Calculations on TaW$_{6}$ [Fmmm, #69] with PET-OMAD-S (machine-learned potential) yield an atomic volume of 16 A^3/atom.
Calculations on Zr5AuSn3 [P63/mcm] with r²SCAN+rVV10+SOC yield an atomic volume of 22 A^3/atom.
Calculations on In2GaB3Al2P8 [Pm] with PBEsol yield an atomic volume of 18 A^3/atom.
Calculations on cadmium selenochromite spinel with MACE-MPA-0 (machine-learned potential) yield an atomic volume of 23 A^3/atom. When CdCr2Se4 (Fd-3m) is measured, the volume is 22.12 Å³/atom (diffraction).